Calculated properties

Calculations on Ca3Mg2RuO3 (P4/nmm) with r2SCAN+rVV10 (remark: the magnetic order is undecided) yield a largest atomic moment of 0.22 μB, a magnetisation of 0.02 T, a size of the spin polarisation at Fermi level of 20 % and a lead of parallel spins over the best other order of 0.0 meV per magnetic atom.
With GGA-PBEsol, we obtain for tetragonal Ba$_{2}$Sc$_{8}$Ir$_{5}$Cu$_{3}$ (#139) a bulk modulus of 41 GPa.
Calculations on orthorhombic CsMoReO$_{7}$ (#36) with r2SCAN+U+rVV10 yield a volume of 15.6 Å³/atom.
Calculations on triclinic YPa$_{3}$Pt$_{4}$ (#2) with r²SCAN yield a largest atomic moment of 0.21 μB, a magnetisation of 0.00 T, a size of the spin polarisation at Fermi level of 0.00 % and a lead of parallel spins over the best other order of -5 meV per magnetic atom.
Calculations on a (0 0 1)-oriented monoclinic CoSi$_{3}$P$_{3}$ surface (#8) (spin-unpolarized) with r²SCAN (remark: may be polar) yield a surface energy of 1.41 J/m2.
With r²SCAN, we obtain for a (12-31)-oriented hexagonal Ba$_{7}$I$_{2}$F$_{12}$ surface (#174) a surface energy of 0.45 J/m2.
With r²SCAN, we obtain for monoclinic Ba$_{2}$CBi (#9) a calculated band gap of 1.09 eV.
Calculations on monoclinic Lu$_{5}$MgAl$_{5}$SiO$_{18}$ (#4) with r²SCAN yield a bulk modulus of 222 GPa.
Calculations on an O-site vacancy in orthorhombic Tl$_{2}$SrO$_{4}$ (#62) with the study of a defect (r2SCAN, against HSE06's band edges) yield a defect's formation energy in mid-gap, under the growth that favours it of -0.98 eV.
Calculations on TaS2 (P-6c2) with r2SCAN+rVV10 yield a barrier to sliding of 0.15 meV/Å² and a barrier to sliding, at the harder gap if there are two of 0.15 meV/Å².
With r2SCAN+rVV10, we obtain for zinc-blende ZnSe (F-43m) a calculated band gap of 1.88 eV. In experiments on it, the band gap is 2.69 eV.
Calculations on monoclinic hafnium(IV) nitride (#12) with GGA-PBEsol yield a shear modulus of 128 GPa and a Young's modulus of 319 GPa.
With HSE, we obtain for orthorhombic indium titanate (#63) a calculated least direct gap of 4.52 eV, a calculated band gap with spin-orbit coupling of 4.20 eV, a density of 5.60 g/cm³ and an energy above competing phases of 56 meV/atom. When In2TiO5 (Pnma) is measured, the density is 6.28 g/cm³.
With LDA against the same mixture, we obtain for cubic MgPt$_{3}$ (#221) (compare: mixture) an energy in LDA above the mixture of its competing phases of -46 meV per atom.
Calculations on Cu2Sc2O5 (Pna21) with GGA-PBEsol yield a magnetic moment of 0.00 μB/atom.
Calculations on rhombohedral As$_{2}$Te$_{2}$Se (#166) with r2SCAN+rVV10 yield a calculated band gap of 0.59 eV. When As2Te2Se (amorphous) is measured, the optical gap is 0.89 eV (optical absorption edge).
Calculations on the (20-1) surface of Co2GeSi (P21) (no spin) with r²SCAN yield a work function of 4.81 eV.
Calculations on trigonal TlCu$_{3}$S$_{2}$ (#164) with r2SCAN+rVV10 yield a shear modulus of 12 GPa and a Young's modulus of 32 GPa.
Calculations on a (1 1 1)-oriented orthorhombic Zr$_{2}$Ge$_{3}$ surface (#59) with r²SCAN yield a work function of 4.12 eV.
With r2SCAN+U, we obtain for rhombohedral PbY$_{16}$Ni$_{15}$O$_{56}$ (#166) a volume of 10.9 Å³/atom.
With HSE, we obtain for double perovskite Sr$_{2}$InTaO$_{6}$ a formation energy of -2.77 eV/atom.
Calculations on a (3 1 0)-oriented tetragonal Mn$_{2}$Ga$_{5}$ surface (#127) with r²SCAN yield a surface energy of 0.99 J/m2.
Calculations on tetragonal CuAlP$_{4}$ (#76) with r²SCAN yield a magnetic moment of 0.00 μB/atom.
With r²SCAN, we obtain for monoclinic Mg$_{3}$Be$_{4}$Te$_{7}$ (#5) a density of 4.41 g/cm³, an energy above competing phases of 43 meV/atom and a cohesive energy of 3.27 eV/atom.
With PBE0, we obtain for orthorhombic Sr$_{3}$AcO$_{3}$N (#71) a magnetic moment of 0.00 μB/atom.
With the study of adsorption in HSE06+D4 (starting from r2SCAN's structures), we obtain for a (0 1 0)-oriented triclinic Cu$_{2}$Mo$_{4}$O$_{13}$ surface (#2) an adsorption energy of H2O by HSE06+D4 of -0.85 eV.
With r2SCAN+rVV10, we obtain for the (310) surface of LaNbO4 (I41/amd) a surface energy of 0.83 J/m2.
Calculations on K2ZnZrSeS3 (Cm) with DD-r2SCANH with spin-orbit coupling yield a calculated band gap of 2.28 eV.
With r²SCAN, we obtain for orthorhombic ordered Ta$_{1.5}$Nb$_{0.5}$Si (#65) a bulk modulus of 222 GPa.
Calculations on orthorhombic HfGe (#62) with r2SCAN, from the Fermi surface yield a mean plasma frequency of 2.56 eV.
Calculations on Cu3AsS4 (I-42m) with HSEsol yield a calculated band gap of 1.12 eV. Experimentally, it has a band gap of 1.2 eV.
With r²SCAN, we obtain for orthorhombic Th$_{2}$ZrO$_{6}$ (#71) a magnetic moment of 0.00 μB/atom.